At the PBE level, hexagonal Ni₂In (at 4 GPa) shows a lattice parameter a of 4.282 Å, a lattice parameter c of 5.202 Å, a density ρ of 9.337 g/cm3, an average nearest-neighbor distance of 2.515 Å, a minimum first-shell distance around Ni of 2.472 Å and a longest Ni–X distance (X = first-shell neighbor) of 2.793 Å. In the lab, Ni2In (B82, P63/mmc) at ambient pressure shows a = 4.18, c = 5.13 Å. According to r2SCAN, rhombohedral NaNbN₂ (space group No. 166) (+3% biaxial strain in the (0001) plane) has a lattice parameter a of 3.219 Å, a lattice parameter c of 16.66 Å, a density ρ of 4.797 g/cm3, an average nearest-neighbor distance of 2.237 Å, a minimum first-shell distance around Na of 2.530 Å and a longest Na–X distance (X = first-shell neighbor) of 2.530 Å. In the lab, unstrained NaNbN2 (R-3m) shows a = 3.144, c = 16.942 Å (single crystal, single-crystal diffraction). According to PBEsol, tetragonal Co₂HfSi₂ (space group No. 139) (-2.4% biaxial strain in the (001) plane) has a lattice parameter a of 3.600 Å, a lattice parameter c of 9.697 Å, a density ρ of 9.313 g/cm3, an average nearest-neighbor distance of 2.319 Å, a minimum first-shell distance around Hf of 2.798 Å and a longest Hf–X distance (X = first-shell neighbor) of 3.020 Å. At the PBEsol level, orthorhombic ordered Ge₀.₅Si₀.₅O₂ (space group No. 20) shows a lattice parameter a of 7.060 Å, a cell length b of 7.065 Å, a lattice parameter c of 7.000 Å, a density ρ of 3.133 g/cm3, an average nearest-neighbor distance of 1.649 Å and a minimum first-shell distance around Ge of 1.743 Å. At the PBEsol level, In5Sb4As (space group R3m) (-3% uniaxial strain along [0001]) shows a lattice parameter a of 4.588 Å, a lattice parameter c of 54.06 Å, a density ρ of 5.741 g/cm3, an average nearest-neighbor distance of 2.747 Å, a minimum first-shell distance around As of 2.617 Å and a longest As–X distance (X = first-shell neighbor) of 2.730 Å. At the PBEsol level, rhombohedral IrAgCd₄Al₂ (space group No. 160) shows a lattice parameter a of 4.369 Å, a lattice parameter c of 28.09 Å, a density ρ of 8.622 g/cm3 and an average nearest-neighbor distance of 2.696 Å. According to PBEsol, rhombohedral Cu₂Cd₃P₁₀ (space group No. 160) (+1% uniaxial strain along [1-100]) has a lattice parameter a of 7.435 Å, a lattice parameter c of 17.93 Å, a density ρ of 4.523 g/cm3, an average nearest-neighbor distance of 2.276 Å, a minimum first-shell distance around P of 2.184 Å and a longest P–X distance (X = first-shell neighbor) of 2.312 Å. According to r2SCAN, monoclinic HfPt₃Si₄ (space group No. 6) (+1.6% uniaxial strain along [100]) has a lattice parameter a of 5.755 Å, a cell length b of 3.617 Å, a lattice parameter c of 6.191 Å, a density ρ of 11.29 g/cm3, an average nearest-neighbor distance of 2.470 Å and a minimum first-shell distance around Si of 2.416 Å. At the PBE level, orthorhombic HfNiSi₂ (space group No. 31) (-0.75% uniaxial strain along [100]) shows a lattice parameter a of 3.837 Å, a cell length b of 5.718 Å, a lattice parameter c of 5.178 Å, a density ρ of 8.576 g/cm3, an average nearest-neighbor distance of 2.457 Å and a minimum first-shell distance around Ni of 2.367 Å. According to PBE+D3(BJ), CdHgBr2I2 (space group P-4m2) has a lattice parameter a of 4.315 Å, a lattice parameter c of 11.83 Å, a density ρ of 5.480 g/cm3, an average nearest-neighbor distance of 2.742 Å, a minimum first-shell distance around Cd of 2.804 Å and a longest Cd–X distance (X = first-shell neighbor) of 2.804 Å. At the PBE+U level, orthorhombic Ag₂Ni₂O₃ (space group No. 19) shows a lattice parameter a of 6.217 Å, a cell length b of 6.593 Å and a lattice parameter c of 9.585 Å. According to PBEsol, tetragonal BaCuSeF (space group No. 129) has a lattice parameter a of 4.168 Å, a lattice parameter c of 9.041 Å, a density ρ of 6.319 g/cm3 and an average nearest-neighbor distance of 2.552 Å. Experiment gives it a = 4.239, c = 9.122 Å. According to PBE, tetragonal BaTiO3 (space group P4mm) (-3.6% biaxial strain in the (001) plane) has a lattice parameter a of 3.852 Å, a lattice parameter c of 4.710 Å, a density ρ of 5.540 g/cm3, an average nearest-neighbor distance of 2.054 Å, a minimum first-shell distance around O of 1.791 Å and a longest O–X distance (X = first-shell neighbor) of 1.963 Å. As measured, unstrained BaTiO3 (P4mm) has a density of 6.02 g/cm³ (300 K). As measured, unstrained BaTiO3 (tetragonal perovskite, P4mm) has a = 3.995, c = 4.033 Å (powder, XRD Rietveld refinement). According to PBEsol, Ta6AuAg (space group Pm-3) has a lattice parameter a of 5.178 Å, a density ρ of 16.63 g/cm3 and an average nearest-neighbor distance of 2.658 Å. At the PBE+D3(BJ) level, TaMoS4 (space group P-6m2) (-0.5% biaxial strain in the (0001) plane) shows a lattice parameter a of 3.212 Å, a lattice parameter c of 12.02 Å, a density ρ of 6.263 g/cm3, an average nearest-neighbor distance of 2.430 Å, a minimum first-shell distance around Mo of 2.412 Å and a longest Mo–X distance (X = first-shell neighbor) of 2.412 Å. According to PBE, rhombohedral CuIn (space group No. 166) (at 20 GPa) has a lattice parameter a of 2.948 Å, a lattice parameter c of 12.28 Å, a density ρ of 9.614 g/cm3, an average nearest-neighbor distance of 2.662 Å, a minimum first-shell distance around In of 2.662 Å and a longest In–X distance (X = first-shell neighbor) of 2.662 Å. According to PBE+D3(BJ), trigonal In₄TeSe₂S (space group No. 156) (-3.6% uniaxial strain along [1-100]) has a lattice parameter a of 3.975 Å, a lattice parameter c of 16.77 Å, a density ρ of 5.490 g/cm3, an average nearest-neighbor distance of 2.660 Å, a minimum first-shell distance around S of 2.557 Å and a longest S–X distance (X = first-shell neighbor) of 2.584 Å. At the PBE+D3(BJ) level, trigonal Ga₂B₂N₃P (space group No. 156) shows a lattice parameter a of 2.631 Å, a lattice parameter c of 15.39 Å, a density ρ of 4.211 g/cm3 and an average nearest-neighbor distance of 1.886 Å. According to PBE, orthorhombic TaAlB₄ (space group No. 47) has a lattice parameter a of 3.035 Å, a cell length b of 3.322 Å, a lattice parameter c of 5.274 Å, a density ρ of 7.842 g/cm3 and an average nearest-neighbor distance of 1.961 Å. At the PBE level, orthorhombic La₃Ti₂N₃O₄ (space group No. 71) shows a lattice parameter a of 3.889 Å, a cell length b of 4.003 Å, a lattice parameter c of 20.78 Å, a density ρ of 6.351 g/cm3 and an average nearest-neighbor distance of 2.155 Å. At the PBE+D3(BJ) level, orthorhombic ordered W₀.₇₅Mo₀.₂₅S₂ (space group No. 44) (+2.25% biaxial strain in the (010) plane) shows a lattice parameter a of 3.224 Å, a cell length b of 24.05 Å, a lattice parameter c of 5.584 Å, a density ρ of 6.935 g/cm3, an average nearest-neighbor distance of 2.419 Å and a minimum first-shell distance around S of 2.413 Å. At the rev-vdW-DF2 level, monoclinic SnGe₃SSe₃ (space group No. 6) (at 1 GPa) shows a lattice parameter a of 4.348 Å, a cell length b of 3.892 Å, a lattice parameter c of 10.94 Å, a density ρ of 5.434 g/cm3, an average nearest-neighbor distance of 2.555 Å and a minimum first-shell distance around Ge of 2.405 Å. At the PBEsol level, hexagonal YCo₅ (space group No. 191) shows a lattice parameter a of 4.827 Å, a lattice parameter c of 3.894 Å, a density ρ of 8.107 g/cm3, an average nearest-neighbor distance of 2.460 Å, a minimum first-shell distance around Y of 2.787 Å and a longest Y–X distance (X = first-shell neighbor) of 3.101 Å. In the lab, it shows a = 4.941, c = 3.971 Å and a density of 7.58 g/cm³ (CaCu5 type). According to PBE+U, orthorhombic Sr₂YFe₄O₈ (space group No. 65) has a lattice parameter a of 4.025 Å, a cell length b of 27.04 Å and a lattice parameter c of 3.825 Å. At the PBEsol level, SnSi7Ge8 (space group P-4m2) (at 6 GPa) shows a lattice parameter a of 3.879 Å, a lattice parameter c of 21.92 Å, a density ρ of 4.513 g/cm3, an average nearest-neighbor distance of 2.363 Å, a minimum first-shell distance around Sn of 2.524 Å and a longest Sn–X distance (X = first-shell neighbor) of 2.524 Å. At the PBEsol level, tetragonal Ag₂GaAlS₄ (space group No. 82) (+2.4% biaxial strain in the (001) plane) shows a lattice parameter a of 5.776 Å, a lattice parameter c of 10.09 Å, a density ρ of 4.347 g/cm3, an average nearest-neighbor distance of 2.338 Å, a minimum first-shell distance around Ag of 2.528 Å and a longest Ag–X distance (X = first-shell neighbor) of 2.532 Å. According to PBEsol, monoclinic IrPd₂Au₃ (space group No. 12) has a lattice parameter a of 9.343 Å, a cell length b of 2.795 Å, a lattice parameter c of 8.024 Å, a density ρ of 17.45 g/cm3, an average nearest-neighbor distance of 2.788 Å and a β angle of the conventional unit cell of 115.2 degrees. At the PBEsol level, orthorhombic ordered Mg₀.₅Zn₀.₅O (space group No. 31) (-2% biaxial strain in the (001) plane) shows a lattice parameter a of 3.204 Å, a cell length b of 5.495 Å, a lattice parameter c of 5.282 Å, a density ρ of 4.346 g/cm3, an average nearest-neighbor distance of 1.954 Å and a minimum first-shell distance around Zn of 1.958 Å. According to PBEsol, dolomite (CaMgC₂O₆) has a lattice parameter a of 4.818 Å, a lattice parameter c of 15.85 Å, a density ρ of 2.882 g/cm3 and an average nearest-neighbor distance of 1.480 Å. Experimentally, CaMgC2O6 (R-3) has a = 4.807, c = 16.002 Å (dolomite, 297 K) and a density of 2.84 g/cm³ (dolomite, 293 K). At the LDA level, Bi2Ru2O7 (space group Fd-3m) shows a lattice parameter a of 10.18 Å, a density ρ of 9.228 g/cm3, an average nearest-neighbor distance of 2.031 Å, a minimum first-shell distance around Bi of 2.203 Å and a longest Bi–X distance (X = first-shell neighbor) of 2.203 Å. In the lab, it shows a = 10.29 Å (pyrochlore, powder, Bi- and O-deficient, refined occupancies Bi 0.934, O2 0.87, XRD Rietveld refinement). At the PBEsol level, tetragonal HoOs₂Sn₂ (space group No. 139) (at 1 GPa) shows a lattice parameter a of 4.384 Å, a lattice parameter c of 10.88 Å, a density ρ of 12.43 g/cm3, an average nearest-neighbor distance of 2.740 Å, a minimum first-shell distance around Sn of 2.578 Å and a longest Sn–X distance (X = first-shell neighbor) of 2.728 Å. According to PBEsol, Ge5Si7 (space group P3m1) (-2% uniaxial strain along [1-100]) has a lattice parameter a of 3.847 Å, a lattice parameter c of 19.36 Å, a density ρ of 3.696 g/cm3, an average nearest-neighbor distance of 2.373 Å, a minimum first-shell distance around Si of 2.355 Å and a longest Si–X distance (X = first-shell neighbor) of 2.413 Å.